Hf2GeSiO8 (space group #35), [001]–[100] shear strain: +5.4% by GGA-PBE → me* 0.64 mₑ
fcc nickel by r²SCAN → second-order elastic constant C12 171.6 GPa, second-order elastic constant C44 142.5 GPa, maximum site-projected spin moment 0.751 μ_B, Poisson's ratio νH in the Hill approximation 0.291, vL (polycrystal) 6.197 km s⁻¹, aggregate shear-wave velocity VS 3.365 km s⁻¹; vs measured: C12 = 153 GPa (298 K), C44 = 124.7 GPa (cubic, single crystal, 298 K), ordered moment = 0.62 μB (for Ni, neutron scattering), Poisson's ratio = 0.312 (polycrystal, 293 K, soft), longitudinal speed of sound = 6.04 km/s (polycrystal, 295 K), transverse speed of sound = 2960 m/s (from measured elastic properties)